{"compound": "VUCsO₆", "space_group": "P2₁/c", "measured": "volume = 17.35 Å³/atom (diffraction)", "method": "DFT (r2SCAN)", "mean atomic volume [Å^3/atom]": 17.6}
{"compound": "Sc₂Te₃", "space_group": "C2/c", "measured": "Sc2Te3 (Fddd): volume = 29.41 Å³/atom (298 K, diffraction)", "method": "r2SCAN+rVV10", "mean atomic volume [Å^3/atom]": 29.7}